DFT results

formula	symmetry	case	theory	electrical resistivity at 300 K [micro-ohm cm]	lab value
ordered NiGa0.5Al0.5	Fm-3m, No. 225	-	GGA-PBEsol	7.4	-
Y3PSe2	P-3m1	on the lattice of Y3PS2	GGA-PBEsol	15.9	-
In	Cmcm, No. 63	-	GGA-PBEsol	11.9	In (A6, I4/mmm): resistivity = 8.37 μΩ cm
ordered Zr0.5Ti0.5Si	P21/m, No. 11	-	r²SCAN	22.1	-
ZrRuCoSi2	I-4m2	-	GGA-PBEsol	17.2	-
SrZn2Ge2 (strontium zinc germanide)	P-3m1, No. 164	-	r²SCAN	33.2	SrZn2Ge2 (I4/mmm): resistivity = 53.6 μΩ cm (single crystal, in the basal plane, 295 K, four-probe)
LaAuAl5 intermetallic	P4/mmm, No. 123	-	GGA-PBEsol	21.9	-
Sc3S2	R-3m	+2.4% uniaxial strain along [0001]	GGA-PBEsol	86.0	-
AuLiCu2 intermetallic	P4/mmm, No. 123	-	r²SCAN	4.2	-
HfTaW intermetallic	Imma, No. 74	-	GGA-PBEsol	24.3	-
ordered Ta2W0.5Mo0.5Cu	Amm2, No. 38	-	GGA-PBEsol	31.8	-
HfTi2Al4 intermetallic	I4/mmm, No. 139	-	GGA-PBEsol	31.6	-
NiAl2 intermetallic	P-3m1, No. 164	-	GGA-PBEsol	7.1	-
Rh3Ag intermetallic	Cmmm, No. 65	-	GGA-PBEsol	15.7	-
Ta3Rh5	Amm2	on the lattice of Mo3Rh5	r²SCAN	47.6	-
ZrTiSi	I4/mmm	-	r²SCAN	38.9	-
L11 PtCu	R-3m, No. 166	-	r²SCAN	3.3	-
HfNi6Al intermetallic	P-6m2, No. 187	on the lattice of HfNi6Sn	r²SCAN	36.2	-
AlRuAs (aluminum ruthenium arsenide)	P4/nmm, No. 129	-	r²SCAN	46.0	-
Cu7Ge (copper germanide)	Fm-3m, No. 225	-	GGA-PBEsol	5.9	-
Pd2ZnAl	P4/mmm	on the lattice of Pd2AuAl	r²SCAN	13.4	-
LaTi2Ge4 (lanthanum titanium germanide)	I4/mmm, No. 139	-	r²SCAN	56.6	-
Ta4GaC2P	P-6m2, No. 187	-	GGA-PBEsol	19.7	-
Nb2VMo intermetallic	Fm-3m, No. 225	-	r²SCAN	13.4	-